## Al (aluminum) (R-3m, No. 166)
DFT-HSE06 results
volume: 16.4 A^3/atom
experiment: Al (Fm-3m): volume 16.41 Å³/atom (diffraction)

## LaTaO4 (lanthanum tantalate) (P-4m2, No. 115)
DFT-PBEsol results
volume: 12.3 A^3/atom
experiment: LaTaO4 (Cmc21): volume 13.70 Å³/atom (diffraction)

## Zn7HgSe7Te (P3m1, No. 156)
DFT-HSE06 results
volume: 24.6 A^3/atom

## MgZrFeGe2 (C2/m, No. 12)
DFT-HSE06 results
volume: 16.5 A^3/atom

## LaPdAuSn2 (P4/nmm, No. 129), -0.75% uniaxial strain along [110]
PET-MAD-S 1.6 (machine-learned potential) results
volume: 23.3 A^3/atom

## Fe3CoPt2Ni2 (Pmmm), -0.75% uniaxial strain along [100]
EAM (force field) results
volume: 11.7 A^3/atom

## distorted-rutile niobium dioxide (I41/a, No. 88), +1% biaxial strain in the (001) plane
vdW-DF3-opt1 results
volume: 11.8 A^3/atom
experiment: unstrained NbO2 (I41/a): volume 11.71 Å³/atom (diffraction)

## MoRu3 (Pmm2), -1% uniaxial strain along [010]
DFT-r2SCAN results
volume: 14.0 A^3/atom